Simulation summary

With MACE-MPA-0 (machine-learned potential), we obtain for RuNb2WC4 (Pmm2) a bulk modulus B0 of 315 GPa. Measurements on Y3ReO8 (P21/c) find a volume of 12.09 Å³/atom (diffraction). Calculations on Y3ReO8 (Cmcm) with DFT-PBE yield a volume per atom of 12.6 A^3/atom. With PBE+U, we obtain for Dy3EuZn5Si6 (Cmc21) a ΔHf of -0.45 eV per atom. Calculations on BaLaBiCl8 (C2) with HSE06@PBE yield a calculated Eg (direct) of 4.480 eV. Experiment gives unstrained AgAlTe2 (I-42d) a band gap of 2.27 eV. With DFT-HSE06, we obtain for chalcopyrite silver aluminium telluride (under uniaxial strain of +1.5% in the [100] direction) a calculated energy band gap of 2.09 eV. Calculations on Sr2BiAsO6 (I4/m) (ε_biax = -4.5% in the (001) plane) with DFT-PBE yield a calculated Eg (direct) of 2.468 eV. With DFT-r2SCAN, we obtain for Si7Ge (P-43m) a bulk modulus B0 of 94 GPa. When LiI (Fm-3m) is measured, the density is 4.06 g/cm³ (activated scintillator) and a = 6 Å (rock salt, X-ray diffraction). Calculations on NaCl-type lithium iodide with DFT-r2SCAN yield a mass per unit volume of 4.127 g/cc, a mean distance to the closest neighbouring atom of 2.997 Å, a lattice parameter a of 5.995 Å and a Li-site bond length averaged over the 6 nearest neighbours of 2.997 Å. With DFT-PBEsol, we obtain for TaMoCo2 (Cmmm) (remark: doubtful: the k-mesh, or the interpolation on it, may be too coarse) a density of states N(E) averaged over approximately EF ± 0.2 eV of 0.934 states/eV per atom and a mean magnitude of the group velocity on the Fermi surface of 3.947 10⁵ m/s. With GFN1-xTB (tight binding), we obtain for W3MoSe8 (Imm2) (ε_biax = -0.75% in the (010) plane) (remark: doubtful) an electron band mass of 0.65 m₀. With rigid-ion Morse (force field), we obtain for Mn2ZrGeO6 (R3) a volume per atom of 11.2 A^3/atom. With HSE06@PBE, we obtain for Ca6CN2Te (P4/mmm) a calculated energy band gap of 1.09 eV. With PET-OMat-S (machine-learned potential), we obtain for In2GaPAs2 (Imm2) a Hill shear modulus of 30.21 GPa and a Hill-averaged Young's modulus of 76.56 GPa. Calculations on GeHfO4 (P312) with MACE-MPA-0+D3(BJ) (machine-learned potential) (remark: doubtful: it relaxed to a cell whose proportions differ from the given one's by over 8%; without LO-TO splitting) yield an ω_max(Γ) of 954 cm^-1. With DFT-PBE, we obtain for HfNiSn (hafnium nickel tin) (F-43m) (cell parameters taken from HfPdSn) (remark: without LO-TO splitting) an ω_max(Γ) of 175 cm^-1. With DFT-HSE06, we obtain for Zn2NiO3 (P-3m1) a total magnetic moment per atom of 0.00 Bohr magnetons per atom. Calculations on HfWO4 (Cmmm) (under uniaxial strain of -3% in the [001] direction, other dimensions fixed) with DFT-r2SCAN yield a calculated energy band gap of 0.00 eV. Calculations on HfSiC2 (P3m1) with SevenNet-0 (machine-learned potential) yield a ΔHf of -0.20 eV per atom. With PBE+D3(BJ), we obtain for AlB7N8 (Cmm2) (under uniaxial strain of -0.5% in the [100] direction) a maximum first-shell Al–neighbour separation r_max of 1.700 Å and a ⟨ε⊥⟩ of 0.071 %. With RPBE, we obtain for Si8Ge7C (F-43m) a calculated energy band gap of 0.00 eV. Calculations on Ti2CTe2 (I4/mmm) with r2SCAN+rVV10 yield a mass per unit volume of 5.336 g/cc, a mean distance to the closest neighbouring atom of 2.377 Å, a lattice parameter a of 4.137 Å, a c lattice constant of 13.20 Å and a Te-site bond length averaged over the 4 nearest neighbours of 2.840 Å. Calculations on Ga3AlP4 (Cm) (+3% biaxial strain in the (001) plane) with MS2 yield an orientationally averaged effective hole mass (harmonic average) of 0.283 m₀. Calculations on TiAlN (I-4m2) with DFT-PBE yield a mass per unit volume of 4.095 g/cc, a mean distance to the closest neighbouring atom of 2.025 Å, a lattice parameter a of 4.212 Å, a c lattice constant of 8.126 Å and an Al-site bond length averaged over the 3 nearest neighbours of 2.086 Å. Calculations on TaVH (Cm) (ε_biax = -3% in the (001) plane) with optB88-vdW yield a volume per atom of 11.1 A^3/atom.